CaTe2O5 in P21/c
functional: revPBE
V/N: 19.7 Å^3/atom
experiment: volume 16.87 Å³/atom (293 K, diffraction)

MgZn2-type GdRu$_2$
functional: revPBE+D3
V/N: 17.3 Å^3/atom

orthorhombic Cs$_2$CdSn$_3$Se$_8$ in P2$_1$2$_1$2$_1$
functional: rev-vdW-DF2
V/N: 33.5 Å^3/atom
experiment: volume 33.44 Å³/atom (293 K, diffraction)

tetragonal ZrAu$_2$ in I4/mmm
functional: optB88-vdW
V/N: 19.0 Å^3/atom

delta-tantalum(III) nitride
functional: PBE0
V/N: 10.5 Å^3/atom
experiment: TaN (P6/mmm): volume 11.28 Å³/atom (diffraction)

monoclinic GaTe in C2/m
functional: optB88-vdW
V/N: 31.2 Å^3/atom
experiment: volume 29.94 Å³/atom (diffraction)

magnesite (magnesium carbonate)
functional: MACE-MPA-0 (a learned potential that was trained on PBE), at its own relaxed structure and not DFT's
V/N: 9.7 Å^3/atom
experiment: volume 9.31 Å³/atom (297 K, diffraction)

La5Si3 in I4/mcm
functional: r2SCAN+D3
V/N: 27.7 Å^3/atom
experiment: volume 28.05 Å³/atom (diffraction)

rhombohedral praseodymium orthoaluminate
functional: HSE06+D3
V/N: 10.4 Å^3/atom
experiment: volume 10.78 Å³/atom (diffraction)

Li2ZnSnSe4 in Pc
functional: r2SCAN+rVV10
V/N: 24.4 Å^3/atom
experiment: volume 24.45 Å³/atom (296 K, diffraction)

Ba3MgNb2O9 in P-3m1
functional: DFT (LDA)
V/N: 13.1 Å^3/atom
experiment: volume 13.64 Å³/atom (diffraction)

cubic rubidium calcium trifluoride, structure relaxed at the r²SCAN level
functional: AFQMC
remark: in a supercell of 5 atoms, carried to the infinite crystal by the RPA
V/N: 17.7 Å^3/atom
experiment: volume 17.56 Å³/atom (diffraction)

γ-copper monochloride
functional: DFT-HSE06
V/N: 20.2 Å^3/atom
experiment: volume 19.90 Å³/atom (diffraction)

vacancy-ordered double perovskite cesium hexabromotellurate(IV) in Fm$\bar{3}$m
functional: r2SCAN0
V/N: 37.3 Å^3/atom
experiment: volume 35.71 Å³/atom (diffraction)

monoclinic dimercury sulfate in P2/c
functional: optB88-vdW
V/N: 17.2 Å^3/atom
experiment: volume 16.61 Å³/atom (diffraction)

cubic lutetium(III) nitride in Fm$\bar{3}$m
functional: vdW-DF-cx
V/N: 13.1 Å^3/atom
experiment: volume 13.53 Å³/atom (diffraction)

tetragonal InPS$_4$ in I$\bar{4}$
functional: HSEsol
V/N: 24.0 Å^3/atom
experiment: volume 23.87 Å³/atom (diffraction)

TbB2 in P6/mmm
functional: rVV10
V/N: 12.4 Å^3/atom
experiment: volume 12.20 Å³/atom (diffraction)

half-Heusler LuPtBi in F-43m
functional: PBE+D3
V/N: 23.9 Å^3/atom

orthorhombic GdPd in Cmcm
functional: BLYP
V/N: 24.5 Å^3/atom
experiment: volume 22.41 Å³/atom (diffraction)

TaCl3 in C2/m
functional: r2SCAN+D3
V/N: 23.1 Å^3/atom
experiment: TaCl3 (Fd-3m): volume 41.17 Å³/atom (diffraction)

tetragonal lanthanum copper oxysulfide in P4/nmm
functional: DFT-PBEsol
V/N: 16.2 Å^3/atom
experiment: volume 17.00 Å³/atom (diffraction)

orthorhombic CsCdAuS$_2$ in Cmme
functional: AM05
V/N: 28.7 Å^3/atom
experiment: volume 27.93 Å³/atom (diffraction)

tetragonal lanthanum copper oxytelluride in P4/nmm
functional: HSE06+D3
V/N: 19.3 Å^3/atom

cotunnite (plumbous chloride) in Pnma
functional: revTPSS
V/N: 26.4 Å^3/atom
experiment: volume 25.91 Å³/atom (diffraction)

monoclinic Na$_7$Co$_2$O$_6$ in C2/c
functional: r2SCANh
V/N: 13.9 Å^3/atom
experiment: volume 14.47 Å³/atom (diffraction)

A15 trivanadium silicide
functional: AM05
V/N: 12.5 Å^3/atom
experiment: volume 13.03 Å³/atom (diffraction)

cubic uranous oxide
functional: r2SCAN+D3
V/N: 13.5 Å^3/atom
experiment: volume 13.63 Å³/atom (diffraction)

orthorhombic rhodium monogermanide in Pnma
functional: DFT-r2SCAN
V/N: 15.1 Å^3/atom
experiment: volume 15.01 Å³/atom (diffraction)

Th2S3 in Pnma
functional: r2SCANh
V/N: 23.4 Å^3/atom
experiment: volume 23.61 Å³/atom (diffraction)

orthorhombic yttrium monoaluminate in Pnma
functional: vdW-DF3-opt2
V/N: 10.2 Å^3/atom
experiment: YAlO3 (P63/mmc): volume 12.34 Å³/atom (diffraction)

ZrB12 in Fm-3m
functional: revPBE
V/N: 7.9 Å^3/atom
experiment: volume 7.81 Å³/atom (140 K, diffraction)